Computed values

* NbP (niobium monophosphide) (P-6m2), neutral niobium self-interstitial, 36-atom host supercell, P-rich regime: PBEsol ΔEf 7.25 eV
* (0001) beta-germanium(IV) nitride surface (P6_3/m), film 4.6 angstroms in thickness: HSE06@PBE ionization potential (IP) 6.91 eV
* (100) Co2NiSi6 surface (Immm), film 3.8 angstroms in thickness: WC (remark: doubtful: it includes the strain energy of another functional's geometry) E_surf 1.84 J/m²
* hawleyite (cadmium(II) sulfide), (110) slab, film 16.7 angstroms in thickness: PBE E_surf 0.35 J/m²
* ordered SnS1.5Te0.5 (P3m1), arsenic at the tellurium position, 1 out of 4: r2SCAN+rVV10 D(E) averaged from about 0.4 eV below to about 0.4 eV above EF 0.200 states/eV per atom
* Al6CaO13Sr3 (R3m): PBE0@PBE computed VBM–CBM gap 5.83 eV
* (110) rocksalt silver(I) chloride surface, film 21.2 angstroms in thickness: PW91 (remark: doubtful: it includes the strain energy of another functional's geometry) E_surf 0.27 J/m²
* Al2Y3 (P4_2/mnm): PBE average volume per atom 25.9 Å³/atom
* (100) GeN2OSi surface (P2_1), film 4.8 angstroms in thickness: SevenNet-l3i5 (machine-learned potential) E_surf 1.65 J/m²
* SnGe5N8 (Pm), neutral Ge vacancy (site 1 of 5), 28-atom cell: PBEsol total spin moment ms of the cell 4 Bohr magnetons
* GeSb2Te4 (GST-124) (R3m), sheet, 2 layers thick: LDA (remark: doubtful) work function Φ 4.48 eV
* AlBi3Ga2 (P3m1): LDA (remark: doubtful) D(E) averaged from about 0.4 eV below to about 0.4 eV above EF 0.084 states/eV per atom
* (010) AuCuIn2O4 surface (C2/m), film 6.6 angstroms in thickness: PBEsol mean nearest-neighbour distance 1.972 Å, film thickness t from the outermost nuclear positions 5.149 Å, closest atom–atom distance 1.852 Å
* Si2GeSn (R3m): PET-MAD-S 1.6 (machine-learned potential) average volume per atom 24.4 Å³/atom
* CrSiTe3 (chromium silicon tritelluride) (R-3), sheet, layer count 1: LDA (remark: doubtful: the k-points may have missed a band edge, or a crossing of bands) CBM depth below vacuum 4.70 eV
* ZnO (zinc(II) oxide), (11-20) slab, film 9.9 angstroms in thickness: HSE06@PBE computed direct gap Eg,dir 2.867 eV [measured: bulk ZnO (wurtzite, P63mc): band gap = 3.37 eV]
* ordered AgAsS1.5Te0.5Se (Cm): PBEsol (remark: doubtful: the gap is so narrow that the bands may be crossed or inverted) computed VBM–CBM gap 0.08 eV
* TiO2 (titania) (Pnma), (010) slab, film 5.7 angstroms in thickness: LDA CBM depth below vacuum 4.85 eV [measured: TiO2 (rutile, P42/mnm): electron affinity = 4 eV]
* PtSe4Zr (P-3m1), aluminum at the platinum position, 1 out of 4: PBE+D3(BJ) a 3.713 Å, c-axis length 11.18 Å, avg. dopant–NN distance (6 neighbors) 2.546 Å, ΔV_atom/V_atom -0.018 %
* ordered Si0.5Ge0.5 (P2_1/m), neutral germanium vacancy (next to 3 Ge and 1 Si), in-plane biaxial strain of +2%, (001) orientation (pseudocubic {110}), 64-atom simulation cell, Ge-rich growth conditions: PBEsol (remark: doubtful) ΔEf 3.04 eV
* Mo2Nb2W (R-3m): r2SCAN+rVV10 (remark: doubtful: it includes the strain energy of another functional's geometry) formation enthalpy -0.09 eV per atom
* CoFe3NiPt (P3m1), neutral cobalt on the iron site (next to 3 Co, 6 Fe, 3 Ni and 2 Pt), 36-atom cell, μi = μi(pure element): LDA ΔEf -0.07 eV
* (100) orthorhombic yttrium orthochromite surface, film 5.5 angstroms in thickness: PBEsol (remark: not the ground state) ionization potential (IP) 3.80 eV
* ordered Sn0.25Si0.5Ge0.25O2 (C2): LDA (remark: doubtful: it includes the strain energy of another functional's geometry) mixing energy relative to SiGeO4 and SnSiO4 in the C2221 structure -0.038 meV/atom
* (100) LaSn2 surface (Cmmm), film 4.5 angstroms in thickness: PBEsol work function Φ 3.33 eV
* YGaAlN3 (Cm), Sn substituting for Al, 1 in 6: PBE a 5.899 Å, lattice constant b 10.40 Å, c-axis length 5.243 Å, avg. dopant–NN distance (4 neighbors) 2.082 Å, ΔV_atom/V_atom 2.427 %
* ordered Ge0.75Si0.25 (P-4m2): PET-OMat-S (machine-learned potential) formation enthalpy 0.02 eV per atom
* CSi5 (P3m1), cobalt at the silicon position (site 2 of 5), 1 out of 20: r2SCAN D(E) averaged from about 0.4 eV below to about 0.4 eV above EF 0.200 states/eV per atom
* ordered Cd0.5Zn0.5S0.5Se0.5 (P3m1): HSE06 computed width of the largest electronic gap close to EF 1.710 eV, computed E_LUMO − E_HOMO 1.710 eV [measured: Cd0.5Zn0.5S0.5Se0.5 (wurtzite, P63mc): band gap = 2.45 eV (film, 300 K, optical transmission)]
* (001) CdO5Se2 surface (C2/c), film 13.1 angstroms in thickness: WC computed direct gap Eg,dir 3.113 eV
* AgP2BiS6, sheet: PBEsol (remark: doubtful) ionization potential (IP) 6.26 eV
* SnSSe (P-3m1), neutral Se-on-S antisite, 24-atom cell, from the pure elements: PBE+D3 (remark: doubtful: it includes the strain energy of another functional's geometry) ΔEf 0.23 eV